When tetragonal intermetallic MgTiGa<sub>2</sub> (#123) (under uniaxial strain of +1.6% in the [001] direction, other dimensions fixed) is calculated with DFT-HSE06 (remark: without LO-TO splitting), the highest phonon wavenumber at q = 0 (without LO–TO splitting) is 323 cm-1.

We ran PET-OMat-S (machine-learned potential) on hexagonal intermetallic ZrRuAl (#189) (remark: without LO-TO splitting) and found that its highest phonon wavenumber at q = 0 (without LO–TO splitting) is 332 cm-1.

We ran MACE-MPA-0 (machine-learned potential) on HfZr2SnO8 (P-42m) (remark: without LO-TO splitting) and found that its highest phonon wavenumber at q = 0 (without LO–TO splitting) is 713 cm-1.

When triclinic Ag<sub>2</sub>InGaSeTe<sub>3</sub> (#1) (at 6 gigapascals) is calculated with DFT-r2SCAN (remark: doubtful: this method may have relaxed the cell to another structure than the given one; without LO-TO splitting), the highest phonon wavenumber at q = 0 (without LO–TO splitting) is 262 cm-1.

When orthorhombic intermetallic TaPt<sub>2</sub> (#63) ([001]–[100] shear strain: +3%) is calculated with DFT-r2SCAN (remark: without LO-TO splitting), the highest phonon wavenumber at q = 0 (without LO–TO splitting) is 181 cm-1.

When 1T-VSe2 (P-3m1) (+1.6% biaxial strain in the (0001) plane, other dimensions held) is calculated with DFT (LDA) (remark: without LO-TO splitting), the highest phonon wavenumber at q = 0 (without LO–TO splitting) is 350 cm-1.

When zincblende gallium mononitride (#216) ([110]–[001] shear strain: +4.5%) is calculated with DFT-r2SCAN (remark: without LO-TO splitting), the highest phonon wavenumber at q = 0 (without LO–TO splitting) is 560 cm-1. In the lab, unstrained GaN (F-43m) shows a highest zone-centre phonon of 552 cm⁻¹.

We ran PET-OMAD-S (machine-learned potential) on triclinic ZnHgSn<sub>2</sub>P<sub>3</sub>Sb (#1) (remark: without LO-TO splitting) and found that its highest phonon wavenumber at q = 0 (without LO–TO splitting) is 326 cm-1.

When tetragonal titanium zinc germanide (Ti<sub>2</sub>ZnGe) (#123) is calculated with DFT (LDA) (remark: without LO-TO splitting), the highest phonon wavenumber at q = 0 (without LO–TO splitting) is 337 cm-1.

When orthorhombic Hf<sub>2</sub>V<sub>2</sub>C<sub>3</sub>N (#47) is calculated with PET-OMat-S (machine-learned potential) (remark: without LO-TO splitting), the highest phonon wavenumber at q = 0 (without LO–TO splitting) is 788 cm-1.

When rhombohedral intermetallic SrNiZnGa (#160) is calculated with MACE-MPA-0 (machine-learned potential) (remark: without LO-TO splitting), the highest phonon wavenumber at q = 0 (without LO–TO splitting) is 205 cm-1.

We ran DFT-r2SCAN on orthorhombic barium aluminum sulfide (BaAl<sub>2</sub>S<sub>4</sub>) (#66) (remark: without LO-TO splitting) and found that its highest phonon wavenumber at q = 0 (without LO–TO splitting) is 520 cm-1.

We ran DFT-r2SCAN on GaBr2I (P63/mmc) (-1.5% biaxial strain in the (11-20) plane) (remark: without LO-TO splitting) and found that its highest phonon wavenumber at q = 0 (without LO–TO splitting) is 201 cm-1.

When rhombohedral Sc<sub>2</sub>SbAsO<sub>6</sub> (#160) (+1.6% equibiaxial strain in (10-10), other strain components zero) is calculated with DFT-r2SCAN (remark: without LO-TO splitting), the highest phonon wavenumber at q = 0 (without LO–TO splitting) is 741 cm-1.

When orthorhombic HfSi<sub>2</sub>GeO<sub>8</sub> (#65) is calculated with PET-OMAD-S (machine-learned potential) (remark: without LO-TO splitting), the highest phonon wavenumber at q = 0 (without LO–TO splitting) is 880 cm-1.

We ran DFT-PBEsol on tetragonal cadmium magnesium oxide (CdMg<sub>3</sub>O<sub>4</sub>) (#115) (remark: without LO-TO splitting) and found that its highest phonon wavenumber at q = 0 (without LO–TO splitting) is 612 cm-1.

When monoclinic calcium yttrium fluoride (CaY<sub>2</sub>F<sub>8</sub>) (#12) is calculated with DFT-HSE06 (remark: without LO-TO splitting), the highest phonon wavenumber at q = 0 (without LO–TO splitting) is 521 cm-1.

We ran DFT-r2SCAN on monoclinic LaLu<sub>3</sub>N<sub>2</sub>Se<sub>2</sub>F<sub>2</sub> (#8) (-0.5% (010) biaxial strain) (remark: without LO-TO splitting) and found that its highest phonon wavenumber at q = 0 (without LO–TO splitting) is 598 cm-1.

When orthorhombic Mg<sub>2</sub>CdS<sub>2</sub>Se (#36) is calculated with PET-OMat-S (machine-learned potential) (remark: without LO-TO splitting), the highest phonon wavenumber at q = 0 (without LO–TO splitting) is 330 cm-1.

We ran DFT-PBEsol on tetragonal strontium platinum magnesium silicide (SrPtMg<sub>2</sub>Si) (#107) (remark: without LO-TO splitting) and found that its highest phonon wavenumber at q = 0 (without LO–TO splitting) is 330 cm-1.

When monoclinic HfSnS<sub>2</sub>Se<sub>2</sub> (#8) (under uniaxial strain of -4.5% in the [001] direction, other dimensions fixed) is calculated with r²SCAN+D3(BJ) (remark: without LO-TO splitting), the highest phonon wavenumber at q = 0 (without LO–TO splitting) is 332 cm-1.

We ran DFT-PBEsol on orthorhombic cesium gold iodide (Cs<sub>2</sub>AuI) (#63) (remark: without LO-TO splitting) and found that its highest phonon wavenumber at q = 0 (without LO–TO splitting) is 83 cm-1.

We ran DFT-HSE06 on rhombohedral BePb<sub>3</sub>STe<sub>3</sub> (#160) (remark: without LO-TO splitting) and found that its highest phonon wavenumber at q = 0 (without LO–TO splitting) is 565 cm-1.

When tetragonal Cs<sub>2</sub>SrZnI<sub>2</sub>Br<sub>4</sub> (#139) is calculated with vdW-DF-cx (remark: without LO-TO splitting), the highest phonon wavenumber at q = 0 (without LO–TO splitting) is 177 cm-1.

When tetragonal intermetallic ZrAgAl<sub>2</sub> (#123) is calculated with DFT-PBEsol (remark: without LO-TO splitting), the highest phonon wavenumber at q = 0 (without LO–TO splitting) is 314 cm-1.

When trigonal Sn<sub>3</sub>S<sub>2</sub>Se<sub>2</sub>Te<sub>2</sub> (#156) (with the lattice vectors of Pt<sub>3</sub>S<sub>2</sub>Se<sub>2</sub>Te<sub>2</sub>) is calculated with r²SCAN+D3(BJ) (remark: without LO-TO splitting), the highest phonon wavenumber at q = 0 (without LO–TO splitting) is 309 cm-1.

We ran DFT-HSE06 on rhombohedral intermetallic AgAl<sub>4</sub> (#166) (under uniaxial strain of +2% in the [11-20] direction, other dimensions fixed) (remark: without LO-TO splitting) and found that its highest phonon wavenumber at q = 0 (without LO–TO splitting) is 321 cm-1.

When rhombohedral LaAlPAs (#160) (with the lattice vectors of TlAlPAs) is calculated with MACE-MPA-0+D3(BJ) (machine-learned potential) (remark: without LO-TO splitting), the highest phonon wavenumber at q = 0 (without LO–TO splitting) is 486 cm-1.

We ran DFT-PBEsol on Mg3Ir2RhGa3 (P-62m) (remark: without LO-TO splitting) and found that its highest phonon wavenumber at q = 0 (without LO–TO splitting) is 302 cm-1.

We ran PET-OMAD-S (machine-learned potential) on tetragonal TaSiGe (#129) (remark: without LO-TO splitting) and found that its highest phonon wavenumber at q = 0 (without LO–TO splitting) is 434 cm-1.

We ran DFT-r2SCAN on tetragonal intermetallic V<sub>2</sub>Pd (#129) (at 4 gigapascals) (remark: without LO-TO splitting) and found that its highest phonon wavenumber at q = 0 (without LO–TO splitting) is 342 cm-1.

We ran DFT-r2SCAN on SrMgS4 (I222) (remark: without LO-TO splitting) and found that its highest phonon wavenumber at q = 0 (without LO–TO splitting) is 462 cm-1.